formula, space group, system, functional, remark, formation energy [eV/atom], experiment
Ba5Bi2OTe, P4/mmm, -, HSE06, -, -1.68, -
ordered W0.5Mo0.5Se3, "P3m1, trigonal", -, r2SCAN, -, 0.09, -
Bi2Sr5OSe, "P4/mmm, tetragonal", -, LAK, doubtful: it includes the strain energy of another functional's geometry, -1.69, -
CrPt5P, P4/mmm, spins ferromagnetic, LDA, doubtful: it includes the strain energy of another functional's geometry, -0.29, -
Fe3CoPd4, C2/m, -, MACE-MPA-0 (machine-learned potential), -, -0.04, -
Ga2Al2NAs3, "P3m1, trigonal", -, HSE06, doubtful: it includes the strain energy of another functional's geometry, -0.36, -
GeGaSbSe, "P3m1, trigonal", -, rev-vdW-DF2, -, -0.21, -
Co8WNbTa2, "P-4m2, tetragonal", -, MS2, doubtful: it includes the strain energy of another functional's geometry, -0.11, -
Pb5GaMg4, "P4/mmm, tetragonal", -, optB88-vdW, doubtful: it includes the strain energy of another functional's geometry, -0.03, -
SnAlFe, "I4mm, tetragonal", -, PBEsol, -, -0.02, -
Cu5AgTa2Ti2, "P4mm, tetragonal", -, r²SCAN+rVV10, doubtful: it includes the strain energy of another functional's geometry, 0.05, -
Zn2Au2LaIn, "C2/m, monoclinic", -, SevenNet-l3i5 (machine-learned potential), -, -0.52, -
Sc2MgN, "P63/mmc, hexagonal", -, LAK, doubtful: it includes the strain energy of another functional's geometry, -1.00, -
BiAu3, "I4/mmm, tetragonal", -, PBEsol, -, 0.07, -
LaZn2, "Fd-3m, cubic", -, SCAN, doubtful: it includes the strain energy of another functional's geometry, -0.37, "LaZn2 (Imma): formation enthalpy = -101.1 kJ/mol (powder, 298 K, solution calorimetry in liquid tin)"
Y12TlSn3, P4/mmm, -, SevenNet-0 (machine-learned potential), -, -0.39, -
CIN, "P4/nmm, tetragonal", -, rVV10, -, 0.33, "CIN (R3m): formation enthalpy = 38.3 kcal/mol (298 K, alkaline hydrolysis calorimetry)"
TaV4C5, "I4/m, tetragonal", -, r²SCAN+SOC, -, -0.59, -
NbS, "I41md, tetragonal", -, PET-MAD-S 1.6 (machine-learned potential), -, -1.10, -
W2MoO6, P-31m, -, r2SCAN, -, -1.94, -
YRu2AsP, I4mm, -, PET-OMat-S (machine-learned potential), -, -0.86, -
AuCu3-type Ga3Lu, -, -, r2SCAN, -, -0.51, formation enthalpy = -209 kJ/mol (high-temperature direct synthesis calorimetry)
ReTe2, "P63/mmc, hexagonal", -, r²SCAN+rVV10, -, 0.16, -
RhGdP, "I41md, tetragonal", -, HSE06, -, -1.42, -
ordered Al0.5Ga1.5Te3, "R-3, rhombohedral", -, r2SCAN, -, -0.21, -
Y3Mg4Al2, C2/m, -, HSE06, -, -0.26, -
Zn4HgS3Se2, "Imm2, orthorhombic", -, AM05, doubtful: it includes the strain energy of another functional's geometry, -0.59, -
HgZnCu4Ge2S2Se6, "Cm, monoclinic", -, r2SCAN, -, -0.39, -
GaNiTa, "F-43m, cubic", -, PBEsol, -, -0.36, -
W2Co2Ni3, Cmmm, -, SevenNet-0 (machine-learned potential), -, 0.05, -
Ga3Hf2, "Cmcm, orthorhombic", -, SevenNet-0 (machine-learned potential), -, -0.41, -
PuS, "P63/mmc, hexagonal", NiAs-type before relaxation, PBEsol, -, -1.73, PuS (Fm-3m): formation enthalpy = -105 kcal/mol (298 K)